DFT results

With GFN1-xTB (tight binding), we obtain for AlAs6BGa4 (#156) (under biaxial strain of +2% in the (11-20) plane) an average volume per atom of 22.3 A^3/atom.

With r2SCAN meta-GGA, we obtain for Hf3NbRu3Co (Amm2) an average volume per atom of 16.3 A^3/atom.

With SCAN+rVV10, we obtain for PbAs4Se7 (P-3m1) an average volume per atom of 23.8 A^3/atom.

With DFT (PBEsol), we obtain for Ag2Cu2Rh3 (#139) an average volume per atom of 13.8 A^3/atom.

Calculations on KTaO3 (Pm-3m) with SCAN+rVV10 yield an average volume per atom of 12.6 A^3/atom. In experiments on it, the volume is 12.69 Å³/atom (298 K, diffraction).

With r2SCAN+D3(BJ), we obtain for 1T-niobium disulfide (-2.4% uniaxial strain parallel to [1-100]) an average volume per atom of 18.9 A^3/atom.

Calculations on Mg4S7Sn3 (#44) (pressure: 1 GPa) with r2SCAN+D3(BJ)-ATM yield an average volume per atom of 20.3 A^3/atom.

With rVV10, we obtain for tantalum disulfide (#42) (orthorhombic Fmm2 starting geometry) an average volume per atom of 20.3 A^3/atom. As measured, TaS2 (P63/mmc) has a volume of 19.18 Å³/atom (diffraction).

Calculations on Li2MgSn (#216) with AM05 yield an average volume per atom of 19.2 A^3/atom.

With HSEsol, we obtain for GaRu8 (#139) an average volume per atom of 13.2 A^3/atom.

Calculations on wurtzite zinc polonide (under biaxial strain of +2% in the (0001) plane) with BLYP yield an average volume per atom of 36.4 A^3/atom. Experimentally, unstrained ZnPo (F-43m) has a volume of 31.39 Å³/atom (diffraction).

Calculations on AlV3 (#123) with SOGGA yield an average volume per atom of 13.4 A^3/atom.

Calculations on C9H4Cl3IO (#2) (pressure: 3 GPa) with r2SCAN+D3(BJ)-ATM yield an average volume per atom of 12.8 A^3/atom. As measured, C9H4Cl3IO (P-1) at ambient pressure has a volume of 15.76 Å³/atom (296 K, diffraction).

With GFN1-xTB (tight binding), we obtain for hexagonal diamond tin an average volume per atom of 34.5 A^3/atom. In the lab, Sn (I41/amd) shows a volume of 27.05 Å³/atom (diffraction).

With HSE06+D3, we obtain for C4H8N2O2Se (#2) (under biaxial strain of -0.5% in the (010) plane) an average volume per atom of 9.8 A^3/atom.

Calculations on ordered Pb2SnSe2.5Te0.5 (#156) with DFT (PBEsol) yield an average volume per atom of 28.5 A^3/atom.

Calculations on CaSiP2O8 (C2/c) with r2SCAN meta-GGA yield an average volume per atom of 11.0 A^3/atom.

Calculations on Nb4Si3 (I4/mmm) with DFT (PBEsol) yield an average volume per atom of 15.7 A^3/atom.

With DFT-LDA, we obtain for CsCl-type ruthenium aluminide (under biaxial strain of +0.8% in the (110) plane) an average volume per atom of 13.1 A^3/atom. As measured, unstrained RuAl (Pm-3m) has a volume of 13.39 Å³/atom (diffraction).

With BEEF-vdW, we obtain for C12H6Se6 (C2/c) (at 8 GPa) (remark: doubtful: the cell isn't fully relaxed) an average volume per atom of 11.8 A^3/atom. Experimentally, C12H6Se6 (C2/c) at ambient pressure has a volume of 16.01 Å³/atom (295 K, diffraction).

With r2SCAN meta-GGA, we obtain for ordered Ba0.5Sr0.5Se0.75Te0.25 (#47) (under biaxial strain of +2% in the (001) plane) an average volume per atom of 36.8 A^3/atom.

With MACE-MPA-0 (machine-learned potential), we obtain for InScAl2N4 (P3m1) an average volume per atom of 12.8 A^3/atom.

With BEEF-vdW, we obtain for ordered Rb1.5K0.5CuP (#6) an average volume per atom of 30.3 A^3/atom.

With rev-vdW-DF2, we obtain for C3Hf2NZr2 (#166) an average volume per atom of 12.5 A^3/atom.

With DFT-LDA, we obtain for Al4As4GaInP2 (#8) an average volume per atom of 22.3 A^3/atom.

With HSE06+D3, we obtain for HInS (#6) (-1% uniaxial strain parallel to [001]) an average volume per atom of 22.5 A^3/atom.

With r2SCAN meta-GGA, we obtain for Al2B2GaNP4 (#44) an average volume per atom of 14.8 A^3/atom.

Calculations on Bi2CaLi2Na2 (#166) with vdW-DF-C09 yield an average volume per atom of 26.2 A^3/atom.

With DFT (PBEsol), we obtain for ordered Sc0.5Ga0.5N (#164) an average volume per atom of 10.3 A^3/atom.

Calculations on In4CuO7 (C2/m) (at 4 GPa) with HSE06 hybrid DFT yield an average volume per atom of 13.1 A^3/atom.

With HSE12s+SOC, we obtain for Hf3MoCo2Ge3 (Amm2) an average volume per atom of 16.2 A^3/atom.

Calculations on Ag3Al4IrTa4 (#38) (pressure: 10 GPa) with r2SCAN meta-GGA yield an average volume per atom of 15.3 A^3/atom.